Computed values

compound	symmetry	case	functional	remark	result	experiment
ordered BeZn0.5Cd0.5S2	Pc	-	DFT (PBEsol)	-	minimum optical phonon frequency ω_min at the Γ point (imaginary modes negative) 65.06 1/cm	-
manganese(II) oxide	R3m	-	r2SCAN meta-GGA	-	cell volume per atom 12.9 A^3/atom	MnO (Fm-3m): volume 10.98 Å³/atom (diffraction)
LiHgBr3	C2/m	+1% biaxial strain in the (001) plane, other dimensions held	rVV10	-	total energy per atom referenced to zero strain 0.635 meV/atom; avg. in-plane stress (+ = tension) 0.339 GPa	-
TiCoRuCu	F-43m	-	r2SCAN meta-GGA	-	cell volume per atom 12.9 A^3/atom	-
MgPdCuGa	F-43m	-	DFT-LDA	-	N(E) within ~0.2 eV of E_F 0.290 states/eV per atom; average Fermi velocity 11.05 10⁵ m/s	-
LaYFe2Ge2Si4	Amm2	-	SevenNet-l3i5 (machine-learned potential)	-	minimum optical phonon frequency ω_min at the Γ point (imaginary modes negative) 69.27 1/cm	-
Hf5TiS6	P-62m	-	r2SCAN meta-GGA	without LO-TO splitting	highest phonon wavenumber at q = 0 (without LO–TO splitting) 361 1/cm	-
La2MgZnN	P4/mmm	-	PBEsol+SOC	-	N(E) within ~0.4 eV of E_F 0.695 states/eV per atom	-